Crystal, Space group, Case, Theory, Remark, Result, expt.
Cu12S13Sb4, I-43m, -, HSEsol, -, E_f -0.32 eV per atom, "formation enthalpy -929.8 kJ/mol (powder, 298 K, EMF with a Cu+ solid electrolyte)"
kotoite (magnesium orthoborate), -, -, r2SCAN+rVV10, -, atomic volume 9.2 Å³/atom, volume 9.29 Å³/atom (diffraction)
Ba6Ge25, P4132, -, PBE0, -, unit cell dimension a 14.627 Å, "a = 14.563 Å (298 K, XRD)"
half-Heusler CoSbZr, F-43m, -, revPBE, -, bulk modulus B 130 GPa, bulk modulus 135 GPa
211 MAX phase AlCTa2, -, -, r2SCAN+rVV10, "the same as without the splitting, since it is a metal in r²SCAN+rVV10", highest Γ phonon frequency (with NAC) 673 cm⁻¹, -
half-Heusler TiCoSb, F-43m, -, PBE+D3, -, E_f -0.70 eV per atom, -
rock-salt rubidium hydride, -, -, "BEEF-vdW, with its ensemble's spread", -, E_f -0.21 eV per atom, "formation enthalpy -12 kcal/mol, or -0.26 eV/atom (rock-salt, 298 K)"
NaCl-type gadolinium nitride, -, -, rVV10, -, calculated band-gap energy 0.00 eV, "GdN (Fm-3m): band gap 0.95 eV (film, 95 nm, optical absorption)"
GdFe3(BO3)4, R32, -, optB86b-vdW, -, calculated band-gap energy 1.01 eV, -
KIO4 (potassium periodate), I41/a, -, DFT (LDA), -, E_f -0.93 eV per atom, formation enthalpy -467.2 kJ/mol (298 K)
zinc-blende boron phosphide, F-43m, -, DFT (LDA), -, bulk modulus B 176 GPa, "bulk modulus 174 GPa (zinc blende, powder, 300 K, XRD in diamond anvil cell)"
zircon-type gadolinium vanadate, -, -, r2SCAN+D3, -, C33 318 GPa; C44 46.2 GPa; C66 13.7 GPa, -
MgO5Te2, Pbcn, -, PBE0, "of the electrons alone, at long wavelengths", real part of the refractive index 1.96; Δn 0.104, -
α-dysprosium(III) sulfide, -, -, r2SCAN+D4, -, E_f -2.43 eV per atom, -
GeLi2PbS4, I-42m, geometry: r2SCAN, QSGW, -, calculated band-gap energy 4.14 eV, band gap 2.41 eV
Ruddlesden-Popper Ba2S4Zr, -, -, DFT-HSE06, -, atomic volume 27.8 Å³/atom, -
CdI2-type iron(II) iodide, -, cell and atomic positions from r²SCAN+U+rVV10, r2SCANh, -, "calculated smallest direct band-gap energy E_g,dir 2.12 eV", -
lakargiite (calcium zirconate), -, -, r2SCAN+D3, -, "calculated smallest direct band-gap energy E_g,dir 4.60 eV", -
K2Se6Sn2Zn, P4/ncc, -, vdW-DF-cx, -, "calculated smallest direct band-gap energy E_g,dir 1.48 eV", -
C6Cr23, Fm-3m, -, vdW-DF2, -, atomic volume 10.7 Å³/atom, volume 10.41 Å³/atom (diffraction)
rock-salt BaSe, Fm-3m, -, revTPSS, without LO-TO splitting, highest phonon wavenumber at q = 0 (without LO–TO splitting) 106 cm⁻¹, highest zone-centre phonon 100 cm⁻¹ (infrared reflection TO mode)
LiNb3O8 (lithium triniobate), P21/c, -, r2SCANh, -, static dielectric constant ε_0 33.6, static permittivity 34
rhombohedral sulfur, -, -, DFT-r2SCAN, -, atomic volume 25.4 Å³/atom, volume 24.10 Å³/atom (diffraction)
YbVO4 (ytterbium orthovanadate), I41/amd, -, BEEF-vdW, -, unit cell dimension a 7.200 Å; cell parameter along the c axis 6.340 Å, "a = 7.043, c = 6.247 Å"
spinel cadmium chromite, Fd-3m, -, BLYP, -, unit cell dimension a 8.768 Å, a = 8.567 Å (spinel)
face-centered cubic iridium, -, -, r2SCAN+rVV10, -, cohesive energy 7.60 eV per atom, cohesive energy 690 kJ/mol (heat of atomization at 298 K)
Ti3O5(OH)2 (hydrogen trititanate), C2/m, -, BLYP, -, atomic volume 12.5 Å³/atom, "volume 11.31 Å³/atom (300 K, diffraction)"
CeRh3, Pm-3m, -, RPBE, -, atomic volume 17.1 Å³/atom, volume 16.28 Å³/atom (diffraction)
BaIn2O4, P21/c, -, RPBE, -, "unit cell dimension a 10.677 Å; b 5.975 Å; cell parameter along the c axis 14.848 Å; ∠(a, c) 110.42 degrees", -
monoclinic strontium chromate, -, -, DFT-PBEsol, -, E_f -2.46 eV per atom, formation enthalpy -1435 kJ/mol (monoclinic)
CoBr2 (cobalt bromide), P-3m1, -, LAK, -, calculated band-gap energy 1.79 eV, "CoBr2 (P-3m1): band gap 3.0 eV (film, 1 layer, scanning tunnelling spectroscopy)"
C15 Fe2Gd, -, -, HSEsol, -, E_f 0.09 eV per atom, "formation enthalpy -34.79 kJ/mol (298 K, solution calorimetry in molten Al)"